GeZrO4 (Cmmm, orthorhombic), (100) slab, 13.2-Å-thick slab | DFT (r2SCAN) | conduction band minimum below the vacuum level: 6.58 eV
ilmenite (TiFeO3), (10-11) slab, 8.3-Å-thick slab | DFT (r2SCAN) | conduction band minimum below the vacuum level: 3.86 eV
3C-SiC (F-43m, cubic), (110) slab, hydrogen-terminated film, 9.3 Å thick | MS2 | conduction band minimum below the vacuum level: 2.97 eV
cubic SrF2 (Fm-3m, cubic), (111) slab, 13.2-Å-thick slab | DFT (PBEsol) | conduction band minimum below the vacuum level: 1.25 eV
Sn3GeSe8 (P-3m1, trigonal), two-dimensional structure, 1L | optB86b-vdW | conduction band minimum below the vacuum level: 5.60 eV
Ge2CO2 (I-4m2, tetragonal), two-dimensional structure, 5 ML | PBE+D3(BJ) | conduction band minimum below the vacuum level: 5.98 eV
α-MgH2 (P42/mnm), (100) surface, 20.1 Å film | PBE+D4 | conduction band minimum below the vacuum level: 3.01 eV
Pb3SeTe2 (P-3m1), (10-10) surface, 15.5 Å film | HSEsol | conduction band minimum below the vacuum level: 4.02 eV
Hf3TiS8 (P2/m), sheet, 2 layers | hybrid DFT (HSE06) | conduction band minimum below the vacuum level: 5.19 eV
epsilon-InSe, two-dimensional structure, 1L | HSE06@PBE | conduction band minimum below the vacuum level: 4.12 eV; vs measured: InSe (layered, R3m): electron affinity 4.45 eV (few layers)
CsTlP2S6 (Imm2, orthorhombic), (100) slab, 7.1-Å-thick slab | DFT (PBE) | conduction band minimum below the vacuum level: 3.74 eV
rock-salt MgS (Fm-3m), (110) surface, 11.0 Å film | DFT (PBEsol) | conduction band minimum below the vacuum level: 3.36 eV
Ge3H, two-dimensional structure | DFT (PBEsol) | conduction band minimum below the vacuum level: 3.98 eV
SnZrO4, two-dimensional structure | DFT (r2SCAN) | conduction band minimum below the vacuum level: 5.10 eV
rutile HfO2 (P42/mnm), (110) surface, 10.1 Å film | DFT (r2SCAN) | conduction band minimum below the vacuum level: 3.92 eV; vs measured: HfO2 (phase not stated): electron affinity 2.5 eV
BiSbTe3 (R3m, rhombohedral), two-dimensional structure, 3 ML | DFT-LDA (remark: doubtful) | conduction band minimum below the vacuum level: 4.76 eV